Simulation summary

With BEEF-vdW, we obtain for a neutral Sc vacancy in Sc2NiAg (space group P4/mmm) (32-atom cell, from the pure elements) (remark: doubtful: it includes the strain energy of another functional's geometry) a defect formation enthalpy ΔH_f of 1.32 eV.
With AM05, we obtain for monoclinic LaTaO₄ a computed largest gap near E_F of 3.450 eV and a computed E_LUMO − E_HOMO of 3.450 eV.
With BEEF-vdW, we obtain for the (110) surface of Pd2In (space group C2/m) (14.7 Å film) a density of states within about 0.2 eV of the Fermi energy of 0.350 states/eV per atom.
With vdW-DF-C09, we obtain for Nb substituting for Ti (NbTi) in Ga4 Mn1 Ti1 (space group P4/mmm, tetragonal) (1 in 4) (remark: doubtful: it includes the strain energy of another functional's geometry) an energy of substitution of 0.83 eV.
With DFT-PBEsol, we obtain for a neutral In vacancy in PdAu3Cu2In3 (space group P-62m) (27-atom cell, from the pure elements) a defect formation enthalpy ΔH_f of 0.92 eV.
With DFT-PBEsol, we obtain for In substituting for Ga (InGa) (site 1 of 3) in Au1 Ga4 Pd3 Sr2 (space group P4̄m2, tetragonal) (1 in 16) an energy of substitution of 0.27 eV.
With DFT-PBEsol, we obtain for a neutral Cd vacancy defect (VCd) in Cd1 Mg1 S6 Zn4 (space group R3, rhombohedral) (48-atom cell, from the pure elements) (remark: doubtful) a defect formation enthalpy ΔH_f of 4.02 eV.
With HSEsol, we obtain for the (010) surface of HgZnS2 (space group Pmc21) (13.8 Å film) a computed band-gap energy of 1.90 eV.
With DFT-PBEsol, we obtain for BaSrMgPd (space group R3m) a lowest zone-center optical phonon frequency (negative if imaginary) of 56.54 cm^-1.
With MS-PBEl, we obtain for a neutral O vacancy defect (VO) in Mg2 O4 Zr1 (space group Fd3̄m, cubic) (28-atom cell, from the pure elements) (remark: doubtful: it includes the strain energy of another functional's geometry) a defect formation enthalpy ΔH_f of 6.49 eV.
With DFT-r2SCAN, we obtain for a neutral Ta vacancy defect (Va_Ta) (site 2 of 3) in C8 Nb1 Ta4 V3 (space group Pmm2, orthorhombic) (32-atom cell) a mean outward displacement of first-shell atoms from the defect site of 0.023 angstrom and a maximum host-atom displacement of 0.163 angstrom.
Calculations on Bi8 O3 S9 (space group P1, triclinic) with MACE-MPA-0 (machine-learned potential) yield a mean atomic volume of 25.6 Å³ per atom.
Calculations on CaPb4S5 (space group Immm) with LAK yield a computed band-gap energy of 1.49 eV.
Calculations on In substituting for Mn (InMn) (site 2 of 2) in Mn1 Sb2 Te4 (space group P1̄, triclinic) (1 in 4) with DFT-PBEsol (remark: not the ground state) yield an energy of substitution of -0.49 eV.
Calculations on a (110) slab of Cu1 Pd2 V1 (space group P4/mmm, tetragonal) (3.8 Å film) with DFT (LDA) yield a density of states within about 0.2 eV of the Fermi energy of 0.892 states/eV per atom, an electron spin polarization in an energy window around E_F of 15.97 % and a maximum local spin moment of 1.770 μB.
With AM05, we obtain for Re substituting for Mo (ReMo) in Mo1 Ni3 (space group P6₃/mmc, hexagonal) (1 in 6) (remark: doubtful: it includes the strain energy of another functional's geometry) an energy of substitution of 0.51 eV.
With DFT-PBEsol, we obtain for a (010) slab of Sb2 Sr1 (space group P2₁/m, monoclinic) (8.7 Å film) a WF of 3.36 eV.
Calculations on Pd substituting for Pt (PdPt) in Ba1 P2 Pt1 (space group P2/m, monoclinic) (1 in 8) with PET-OMat-S (machine-learned potential) yield an energy of substitution of 0.46 eV.
With DFT-r2SCAN, we obtain for a neutral W vacancy defect (VW) in Mo5 Nb1 W2 (space group I4/mmm, tetragonal) (32-atom cell, from the pure elements) a defect formation enthalpy ΔH_f of 4.03 eV.
With DFT-PBEsol, we obtain for the (11-20) surface of Li2HCl (space group R-3m) (5.0 Å film) an electron affinity (EA) of 1.76 eV.
With r2SCAN+rVV10, we obtain for neutral O in an interstitial position (Oᵢ) in Ga5 In3 S4 Se4 (space group P1, triclinic) (32-atom cell, from the pure elements) (remark: doubtful: it includes the strain energy of another functional's geometry) a defect formation enthalpy ΔH_f of -1.80 eV.
Calculations on a neutral In vacancy defect (VIn) (site 1 of 2) in As1 In2 N1 (space group Pmc2₁, orthorhombic) (32-atom cell) with r2SCAN+SOC yield a density of states within about 0.4 eV of the Fermi energy of 0.295 states/eV per atom.
With r2SCAN-L, we obtain for a (110) film of TiRhAs (about 8 Å thick (on the ordered crystal's own axes), with Sb for the outermost As) a WF of 4.20 eV.
Calculations on a (101̄1) slab of Al2 Co1 Ni2 (space group R3̄m, rhombohedral) (9.1 Å film) with HSE12s yield a density of states within about 0.2 eV of the Fermi energy of 0.247 states/eV per atom, an electron spin polarization in an energy window around E_F of 0.35 % and a maximum local spin moment of 1.840 μB.
Calculations on Sn substituting for Ru (SnRu) in FeSi-type RuGe (1 in 16) with SCAN+rVV10 (remark: doubtful: it includes the strain energy of another functional's geometry) yield an energy of substitution of 2.78 eV.
With DD-PBE0, we obtain for a neutral Al antisite on the As site (AlAs) (site 5 of 5) in Al5 As5 Ga1 P1 (space group Pmm2, orthorhombic) (24-atom cell) (remark: doubtful: a hybrid seldom loses a moment, so this one has probably kept a false state from its start) a computed largest gap near E_F of 0.577 eV, a computed E_LUMO − E_HOMO of 0.000 eV, a total magnetization of the cell of 0.000 μB and a maximum local spin moment of 0.000 μB.
With DFT-r2SCAN, we obtain for a (100)-cut slab of Ag4 Mg2 Sr1 (about 11 Å thick (on the ordered crystal's own axes), with Zn for the outermost Ag) a WF of 4.00 eV.
Calculations on the (010) surface of ScZr2Au6 (space group C2/m) (7.7 Å film) with DFT-HSE06 yield a density of states within about 0.2 eV of the Fermi energy of 0.434 states/eV per atom.
With r2SCAN+rVV10, we obtain for a neutral Co interstitial (Coᵢ) in half-Heusler NbCoGe (48-atom cell, from the pure elements) a defect formation enthalpy ΔH_f of 1.48 eV.
Calculations on F12 Pb3 Sn1 (space group P4/mmm, tetragonal) with DFT-HSE06 yield a mixing enthalpy with respect to Fm3̄m SnF₃ and Fm3̄m PbF₃ of -118.9 meV atom⁻¹.
Calculations on the (11-20) surface of VPdS2 (space group P-6m2) (9.2 Å film) with WC yield a density of states within about 0.2 eV of the Fermi energy of 0.592 states/eV per atom.
Calculations on Ni substituting for Zn (site 2 of 2) in MgZn4O5 (space group Immm) (1 in 20) with LC-ωPBE yield a computed largest gap near E_F of 8.562 eV, a computed E_LUMO − E_HOMO of 8.562 eV, a total magnetization of the cell of 2 μB and a maximum local spin moment of 1.729 μB. In the lab, Mg0.2Zn0.8O (wurtzite, P63mc) shows a band gap of 3.58 eV (film, 300 K, UV-Vis transmittance and reflectance).